Computed values

RPBE gives the (010) surface of TaNb3Ru4 (Cmmm) (12.0 Å film) a DOS within ~0.2 eV of EF of 0.897 states/eV per atom.

GGA-PBE gives substitutional arsenic on the germanium site (next to 3 Hf and 1 Sn) in SnHfGe₂ (R3m, rhombohedral) (25% As) a lattice parameter along the a axis of 4.327 Å, a cell parameter along the c axis of 21.74 Å, an average of the 4 shortest interatomic distances from the doping site of 2.686 Å and a ΔV/V (per-atom volumes) of -0.408 %.

PET-OMat-S (machine-learned potential) gives the NiPdSi₂(100) surface (Pmn2₁, orthorhombic) (8.5 Å film) a γ_surf of 1.37 J/m².

r²SCAN predicts that the PbBi(110) surface (P4/mmm, tetragonal) (5.0 Å film) has a γ_surf of 0.23 J/m².

LDA predicts that the TiO(10-10) surface (P-62m, hexagonal) (15.6 Å film) has an average nearest-neighbor distance of 1.987 Å, a separation of the film's two opposite outermost atomic planes of 13.85 Å and a minimum distance between any two atoms of 1.943 Å.

optB88-vdW predicts that substitutional silicon on the gallium site (site 5 of 5) in Ga₅AlSb₆ (P1, triclinic) (1 in 10) (remark: doubtful: it includes the strain energy of another functional's geometry) has a substitutional energy of 1.09 eV.

MACE-MPA-0 (machine-learned potential) predicts that the (010) surface of LiZrNbCu (Pmm2) (15.2 Å film) has a γ_surf of 1.20 J/m².

GGA-PBEsol gives the ordered HgS₀.₅Se₀.₅(110) surface (Pmc2₁, orthorhombic) (7.4 Å film) an EA of 4.82 eV.

GGA-PBE gives the MnP-type NiSi(001) surface (11.2 Å film) an average nearest-neighbor distance of 2.283 Å, a separation of the film's two opposite outermost atomic planes of 9.793 Å and a minimum distance between any two atoms of 2.254 Å.

r²SCAN predicts that the Cr₂In(110) surface (I4/mmm, tetragonal) (10.6 Å film) has an electron work function of 4.66 eV.

GGA-PBEsol gives Mo substituting for Nb (site 2 of 2) in LaYNb2O8 (C2) (1 in 4) a total spin moment ms of the cell of 1 μB and a maximum local spin moment of 0.734 μB.

PBE+D4 predicts that neutral antisite selenium on the sulfur sublattice in ordered GaSe₀.₇₅S₀.₂₅ (P3m1, trigonal) (32-atom cell) has a calculated maximum bandgap in the neighbourhood of the Fermi energy of 0.881 eV and a calculated energy separation between the highest filled and lowest empty states of 0.881 eV.

PW91 predicts that the B1 InN(001) surface (13.9 Å film) (remark: doubtful) has a DOS within ~0.2 eV of EF of 0.117 states/eV per atom.

r²SCAN predicts that the (11-20) facet of brizziite (NaSbO₃) (8.0 Å film) has an EA of 4.69 eV.

LDA gives W₂Co₂BAs (Pmn2₁, orthorhombic) (remark: doubtful: it includes the strain energy of another functional's geometry) an E_form of -0.25 eV atom⁻¹.

GGA-PBE gives a neutral lithium vacancy defect in Li₂Mn₃NbO₈ (C2/m, monoclinic) (28-atom cell) an average displacement of first-nearest-neighbor atoms away from the defect site of 0.051 Å and a maximum host-atom displacement of 0.291 Å.

r²SCAN predicts that the PdAuSn₈(100) surface (C222, orthorhombic) (9.9 Å film) has a γ_surf of 0.59 J/m².

PET-OMat-S (machine-learned potential) gives cubic perovskite KMgF3 (Pm-3m) an average volume per atom of 13.3 Å3/atom. When KMgF3 (Pm-3m) is measured, the volume is 12.67 Å³/atom (diffraction).

PBE+D3(BJ) gives MgZn₂Si₃N₆ (Cm, monoclinic) a mixing energy relative to ZnSiN₂ and MgSiN₂ in the R3m structure of -9.463 meV per atom.

r²SCAN gives a neutral oxygen vacancy defect (site 6 of 6) in NbTi₃O₈ (Pmm2, orthorhombic) (24-atom cell, from the pure elements) a formation enthalpy of 5.65 eV.

LDA gives the (11-20) surface of CdNiO2 (P3m1) (6.5 Å film) an average nearest-neighbor distance of 1.897 Å, a separation of the film's two opposite outermost atomic planes of 5.374 Å and a minimum distance between any two atoms of 1.779 Å.

r²SCAN gives TaTi₃Si₃Ge (Pmm2, orthorhombic) a DOS within ~0.4 eV of EF of 0.525 states/eV per atom.

HSEsol predicts that neutral antisite germanium on the silicon sublattice in Ge₆Si (C2/m, monoclinic) (56-atom cell) has a calculated maximum bandgap in the neighbourhood of the Fermi energy of 0.633 eV and a calculated energy separation between the highest filled and lowest empty states of 0.633 eV.

GGA-PBEsol gives a slab cut parallel to the (110) plane of AgCuNiSn (about 9 Å thick, with Au for the outermost Sn) a DOS within ~0.2 eV of EF of 0.485 states/eV per atom.